Nb8Rh in I4/mmm was studied in BEEF-vdW, where its V/N equals 17.7 Å³ per atom.
Within rVV10, C18H8N4O2 in C2/m is found to have a V/N of 9.6 Å³ per atom. As measured, C18H8N4O2 (C2/m) has a volume of 10.04 Å³/atom (296 K, diffraction).
Within PET-MAD-S 1.6 (machine-learned potential), Rh2Pt4In7Sn in Pm (-0.8% uniaxial strain along [100]) is found to have a V/N of 20.9 Å³ per atom.
Ti2HfC in P6_3/mmc was studied in OFR2, where its V/N equals 15.1 Å³ per atom.
SrTiH4 in R-3m (at 8 GPa) was studied in PET-MAD-S 1.6 (machine-learned potential), where its V/N equals 9.6 Å³ per atom.
Within rVV10, TiSn3SSe7 in P3m1 (pressurized to 1 GPa) is found to have a V/N of 24.8 Å³ per atom.
alpha-tetrathiafulvalene (C6H4S4) ((001) biaxial strain, ε = +1.5%) was studied in rVV10, where its V/N equals 13.8 Å³ per atom. In experiments on unstrained C6H4S4 (P21/c), the volume is 13.85 Å³/atom (98 K, diffraction).
Within DFT (r2SCAN), LaAgZn2 in Fm-3m is found to have a V/N of 20.6 Å³ per atom.
FeOI in P2/c was studied in rVV10, where its V/N equals 20.6 Å³ per atom.
Within DFT-PBEsol, cubic PuAl3 is found to have a V/N of 18.6 Å³ per atom.
Zr7Mo in P4/mmm was studied in r2SCAN+SOC, where its V/N equals 22.2 Å³ per atom.
Within DFT-PBEsol, Fe5Zn in Cmmm is found to have a V/N of 11.3 Å³ per atom.
Within DFT-PBEsol, Sc2C in P-3m1 (at 4 GPa) is found to have a V/N of 16.7 Å³ per atom.
Ti4Mo3 in R-3m was studied in DFT (r2SCAN), where its V/N equals 16.1 Å³ per atom.
Within DFT-PBEsol, LaIr2Zn2 in I4/mmm is found to have a V/N of 18.1 Å³ per atom.
V3B4 in Immm (at 6 GPa) was studied in PET-OMAD-S (machine-learned potential), where its V/N equals 8.2 Å³ per atom. Experiment gives V3B4 (Immm) at ambient pressure a volume of 8.62 Å³/atom (295 K, diffraction).
Sr2Ag2SeTeF2 in P4mm was studied in DFT (r2SCAN), where its V/N equals 21.4 Å³ per atom.
HgZnSeTe in C2 (P1 ordering, 67% unlike pairs) was studied in Stillinger-Weber (force field), where its V/N equals 28.0 Å³ per atom.
Ru5NiCu4 in P3m1 was studied in DFT (r2SCAN) (remark: doubtful), where its V/N equals 12.7 Å³ per atom.
Within DFT-PBEsol, Bi6O8S in R-3 (at 5 GPa) is found to have a V/N of 15.9 Å³ per atom.
Within DFT-PBEsol, Fe3Co3Ni4 in P3m1 is found to have a V/N of 10.6 Å³ per atom.
ordered Sn0.4Ge0.3Si0.3 in Imm2 ((001) biaxial strain, ε = -4.5%) was studied in MS2, where its V/N equals 25.0 Å³ per atom.
Within DFT (r2SCAN), PtNi2Cu2Al5 in P4mm is found to have a V/N of 12.7 Å³ per atom.
Nb3Au5 in P4/mmm was studied in DFT-PBEsol, where its V/N equals 17.2 Å³ per atom.
Within rVV10, BiSb3S3 in R-3m (+2% biaxial strain in the (0001) plane) is found to have a V/N of 28.4 Å³ per atom.
Within DFT (LDA), Mg3Hg3Se4Te2 in P3m1 is found to have a V/N of 28.6 Å³ per atom.
PdAu in R-3m ((11-20) biaxial strain, ε = -3%) was studied in DFT (r2SCAN), where its V/N equals 16.0 Å³ per atom.
Within PBEsol0, MgBePb2P4 in I-4 is found to have a V/N of 22.7 Å³ per atom.
matlockite-type BiOI was studied in MACE-MPA-0+D3(BJ) (machine-learned potential), where its V/N equals 24.0 Å³ per atom. In the lab, it shows a volume of 24.34 Å³/atom (295 K, diffraction).
Within PET-OMAD-S (machine-learned potential), Pt2Sn5 in R-3m is found to have a V/N of 23.4 Å³ per atom.
Ni3Au2CuSn2 in Pm was studied in DFT-PBEsol, where its V/N equals 14.7 Å³ per atom.
Within MS2, SrSnHf2O6 in P4/mmm is found to have a V/N of 13.8 Å³ per atom.